Simulation summary

At the r²SCAN+DMFT at 600 K with a fixed double counting, paramagnetic level, calcium nickel cobalt nitride (Ca₂NiCoN₂) (P4₂/mnm) (double counting: fixed, bands: r2scan, kelvin: 600) shows a DMFT gap in the paramagnetic phase of 0.0 eV and a largest long-lived local moment along one axis in paramagnetic DMFT of 1.26 μB. According to r2SCAN, Mn2VGa (Fm-3m) has a net spin moment of 1.11 μB/atom. Measurements on it find a net moment of 0.47 μB/atom (at 5 K, on a polycrystal). At the r2SCAN level, GeRuSiO₆ (P-31m) shows a D_calc of 6.21 g/cc, an energy above the convex hull of competing phases of 225 meV per atom and a cohesive energy of the solid of 5.33 eV per atom. At the r²SCAN+rVV10 level, CuAl₂SbO₆ (P3) shows a V/N of 10.0 Å3/atom. At the r2SCAN level, copper gallium vanadium nitride (CuGa₂VN₄) (Pm) shows a ΔHf of -0.51 eV per atom. At the HSE06 level, potassium sodium niobium oxide (KNaNb₂O₄) (P-3m1) shows a calculated bandgap of 2.12 eV. According to r2SCAN, scandium indium nitride (ScInN₂) (P-3m1) (no spin) has a V/N of 12.0 Å3/atom. According to r2SCAN, vanadium thallium hydride (VTlH) (Pmm2) has a highest magnetic moment on any atom of 1.50 μB, a saturation magnetization of 0.00 T and a Fermi-level spin polarization magnitude of 2 %. According to G0W0 with the Bethe-Salpeter equation (from r²SCAN), Mg₃Si₄(BF₄)₆F₁₆ (P-3) has a calculated G0W0+BSE optical gap of 11.27 eV, a lowest zero-momentum exciton energy EX (G0W0/BSE) of 11.29 eV and a calculated exciton binding energy Eb accounted for in the optical band gap of 2.75 eV. According to HSE06, LiMgHf₂Ir₂AlSn (R3m) has a calculated direct band gap of 1.88 eV and a calculated SOC-corrected band gap of 1.89 eV. According to r2SCAN, hafnium zirconium carbide (HfZr₄C₄) (I4/m) (no spin) has a calculated bandgap of 0.00 eV. According to r2SCAN, Ba2MoN2 (P63/m) has an energy above the convex hull of competing phases of 129 meV per atom and a total DOS at the Fermi energy of 0.34 per eV per atom. According to r2SCAN, cubic perovskite LiBaH₃ has a net spin moment of 0.00 μB/atom. According to r2SCAN, Ca₄Y₄Mn₂Fe₂GaZr₃O₂₄ (Cc) has a D_calc of 5.18 g/cc, an energy above the convex hull of competing phases of 37 meV per atom and a cohesive energy of the solid of 6.32 eV per atom. At the r2SCAN level, the (20-21) surface plane of nickel gallium silicide (Ni₃GaSi₂) (P6/mmm) (no spin) shows a work function Φ of 4.99 eV. According to r²SCAN+rVV10, copper hafnium sulfide (Cu₂HfS₃) (Pnma) (no spin) has a D_calc of 6.25 g/cc and a cohesive energy of the solid of 5.05 eV per atom.